crystal & symmetry & system & functional & result & expt. \\
\hline
pyrite-type GeN$_2$ & Pa-3 & - & r²SCAN & computed minimum direct band gap 3.401 eV & - \\
AuP$_2$ & P2$_1$/c & - & HSE06 & computed minimum direct band gap 0.758 eV & - \\
CdZn4Se4Te & Cm & - & HSE06 & computed minimum direct band gap 1.936 eV & - \\
KYS$_2$ & R-3m & - & WC & computed minimum direct band gap 2.935 eV & - \\
Au$_2$HfCl$_2$Br$_4$ & C2/m & at the lattice parameters of Tl$_2$HfCl$_2$Br$_4$ & rSCAN & computed minimum direct band gap 1.563 eV & - \\
LaLu$_3$S$_8$ & P1 & - & HSE06 & computed minimum direct band gap 3.054 eV; hole eff. mass (directional harmonic avg.) 0.967 m_0 & - \\
AsVO4 & I41/amd & - & DD-PBE0 & computed minimum direct band gap 2.232 eV & - \\
Ba$_2$AlVO$_6$ & Fm-3m & at the lattice parameters of Sr$_2$AlVO$_6$ & HSE06 & computed minimum direct band gap 2.925 eV & - \\
chalcopyrite AgInSe$_2$ & - & -1.5% uniaxial deformation along [110] & r²SCAN & computed minimum direct band gap 0.408 eV & unstrained AgInSe2 (chalcopyrite, I-42d): band gap = 1.2 eV (298 K) \\
ordered ZnSe$_{0.5}$Te$_{0.5}$ & P3m1 & - & DD-RSH-CAM & computed minimum direct band gap 1.683 eV & ZnSe0.5Te0.5 (alloy, F-43m): band gap = 2.3 eV \\
SrLaSbS & R3m & - & AM05 & computed minimum direct band gap 0.618 eV & - \\
Y$_2$Ga$_2$AlN$_5$ & R-3m & at the lattice parameters of Y$_2$Sc$_2$AlN$_5$ & PBEsol & computed minimum direct band gap 1.434 eV & - \\
SiP & R-3m & +2% biaxial strain parallel to (0001), zero out-of-plane strain & BLYP+D3 & computed minimum direct band gap 1.243 eV & unstrained SiP (Cmc21): band gap = 1.71 eV \\
Sc$_2$GaN$_3$ & Immm & at the lattice parameters of Sc$_2$AlN$_3$ & HSE06 & computed minimum direct band gap 2.841 eV & - \\
InGaAs2 & R3m & on the lattice of InGaP2 & HSE06 & computed minimum direct band gap 1.106 eV & Ga0.5In0.5As (alloy, F-43m): band gap = 0.72 eV (polycrystal, 300 K, direct, n = 5e16 to 2.5e18 cm-3, photoconductivity) \\
Sr$_4$N$_2$HCl & R-3m & - & r2SCAN+D3(BJ)-ATM & computed minimum direct band gap 2.230 eV & - \\
zinc-blende CdSe & F-43m & ε$_{biax}$ = +1% in the (110) plane & PBE0 & computed minimum direct band gap 1.801 eV & unstrained CdSe (sphalerite, F-43m): band gap = 1.7 eV (300 K, direct) \\
MgHgZnS$_3$ & Imm2 & - & HSE06 & computed minimum direct band gap 2.284 eV & - \\
BeO & P6$_3$/m & - & B1WC & computed minimum direct band gap 8.126 eV & BeO (P63mc): band gap = 10.6 eV \\
SeF$_6$ & Im-3m & P = 8 GPa & r2SCAN+D3(BJ) & computed minimum direct band gap 5.295 eV & - \\
RbKMgH4 & I4mm & at 5 GPa & HSE06 & computed minimum direct band gap 4.885 eV & - \\
Al$_4$NPAs$_2$ & P-42m & ε$_{biax}$ = +1% in the (001) plane & HSE06 & computed minimum direct band gap 0.781 eV; elastic strain energy 1.754 meV per atom; average in-plane stress (σ$_{xx}$ + σ$_{yy}$)/2 (tensile > 0) 1.512 GPa & - \\
In$_6$WO$_{12}$ & R-3 & -3.6% uniaxial deformation along [0001] & r²SCAN & computed minimum direct band gap 2.879 eV & - \\
Sc$_2$SiGeSe$_6$ & R3 & ε$_{biax}$ = -3% in the (0001) plane & PBE0 & computed minimum direct band gap 2.725 eV & - \\